Computed values

* tetragonal Li24Mn3SnCl32 (space group I4/mmm): r2SCAN+U ΔH_f -1.93 eV atom⁻¹
* hexagonal Eu5Zr3S12 (space group P-62m): r2SCAN meta-GGA ΔH_f -2.13 eV atom⁻¹
* Zr2V2C3 (space group C2/m): revTPSS ΔH_f -0.80 eV atom⁻¹
* monoclinic Hg12Cd11CrO24 (space group C2/m): r2SCANh ΔH_f -0.88 eV atom⁻¹
* ZrTiIr (space group P4/nmm): r2SCAN meta-GGA ΔH_f -0.68 eV atom⁻¹
* Ca4Nb6O19 (space group I23): r2SCAN+rVV10 ΔH_f -3.08 eV atom⁻¹
* monoclinic AgGeSiP3 (space group Cc): HSE06 hybrid DFT ΔH_f -0.08 eV atom⁻¹
* rhombohedral Li7NbO6 (space group R3): r2SCAN meta-GGA ΔH_f -2.32 eV atom⁻¹
* Na2SiAs2 (space group Ibam): rev-vdW-DF2 ΔH_f -0.36 eV atom⁻¹
* UMoO6 (space group P21/c): r2SCAN+rVV10 ΔH_f -2.68 eV atom⁻¹ [experimental value: formation enthalpy -1972 kJ/mol (give or take 0.017, at 298 K, by scanning calorimetry of its decomposition)]
* CoCd4In7Sn4As16 (space group I-4): r2SCAN+rVV10 ΔH_f -0.22 eV atom⁻¹
* MgAl2O4 spinel (space group Fd-3m): r2SCAN meta-GGA ΔH_f -3.27 eV atom⁻¹ [experimental value: formation enthalpy -2299.3 kJ/mol (spinel, 298 K)]